Computed values

crystal, symmetry, case, functional, remark, result, expt.
perovskite potassium cobalt trifluoride, "Pm-3m, #221", -, vdW-DF2, without LO-TO splitting, ω_max(Γ) 393 cm^-1, highest zone-centre phonon 422.9 cm⁻¹ (infrared reflectivity fit)
monoclinic CuO, C2/c, -, optB86b-vdW, -, spin magnetic moment of Cu 0.00 μ_B, "ordered moment 0.68 μB (for Cu, roughly, at a low temperature)"
AlB2-type ScB2, P6/mmm, -, HSE06+D3, -, unit cell dimension a 3.103 Å; cell length c 3.466 Å, "a = 3.146, c = 3.517 Å (AlB2 type)"
cubic sodium chlorate, -, -, B3LYP, -, unit cell dimension a 6.649 Å, "a = 6.576 Å (single crystal, 298.2 K, X-ray diffraction)"
dwornikite (NiSO4·H2O), -, -, rVV10, -, calculated direct band gap 1.75 eV, -
antifluorite magnesium plumbide, -, -, B3LYP, -, K0 39 GPa, bulk modulus 38.6 GPa
CdCl2-type nickel(II) chloride, "R-3m, #166", -, r2SCAN+U+rVV10, -, unit cell dimension a 3.467 Å; cell length c 17.231 Å, "a = 3.481, c = 17.3 Å (CdCl2 type, 298 K)"
YB6 (yttrium hexaboride), "Pm-3m, #221", -, r2SCAN+rVV10, -, average volume per atom 9.7 Å³ per atom, -
D03 Fe3Ga, -, -, optB86b-vdW, -, unit cell dimension a 5.708 Å, a = 5.812 Å
Nb5Ge3, "I4/mcm, #140", -, vdW-DF-cx, -, E_f -0.54 eV atom⁻¹, -
orthorhombic CuFe2S3, -, -, AM05, it relaxed far from the starting structure, spin magnetic moment of Fe 0.94 μ_B, "ordered moment 3.2 μB (orthorhombic cubanite, single crystal, for Fe, neutron diffraction)"
InI (indium(I) iodide), "Cmcm, #63", -, HSEsol, -, average volume per atom 35.3 Å³ per atom, volume 37.35 Å³/atom (diffraction)
chalcopyrite ZnSiP2, I-42d, -, "r2SCAN, at 300 K with vibrations", -, average volume per atom 19.1 Å³ per atom, -
GdAlO3 perovskite, Pnma, -, HSEsol, -, K0 212 GPa, "bulk modulus 203 GPa (perovskite, adiabatic aggregate value)"
LuCoC2, Amm2, -, r2SCAN0, -, net spin moment 0.21 μB/atom, -
C40 niobium disilicide, "P6222, #180", -, vdW-DF3-opt2, -, E_f -0.55 eV atom⁻¹, formation enthalpy -32.1 kcal/mol (298 K)
BaZnF4 (barium zinc fluoride), "Cmc21, #36", r2SCAN+rVV10 optimized structure, DFT (r2SCAN), -, ε∞ 2.43, -
Ca4LaO(BO3)3, Cm, -, PBE0, -, isotropic shear modulus 41.7 GPa; aggregate Young's modulus 110 GPa; isotropic Poisson's ratio 0.316; C11 159 GPa; C12 65.0 GPa; C13 79.0 GPa, -
zircon-type yttrium chromate(V), -, -, HSEsol, -, K0 144 GPa, "bulk modulus 136 GPa (zircon, powder, 300 K, high-pressure XRD)"
Hf2Au, "I4/mmm, #139", -, BLYP, -, E_f -0.45 eV atom⁻¹, -
Cu3SbSe4, "I-42m, #121", -, r2SCANh, -, C33 87.8 GPa; C44 37.9 GPa; C66 38.1 GPa, -
Cu4O3, "I41/amd, #141", -, MS2, -, E_f -0.52 eV atom⁻¹, -
SrTa2O6 (strontium metatantalate), "Pnma, #62", geometry optimized with r2SCAN, HISS, -, calculated energy gap 5.66 eV, band gap 4.4 eV (orthorhombic)
TaCl4 (tantalum tetrachloride), "C2/m, #12", -, MS2, -, calculated energy gap 1.28 eV, -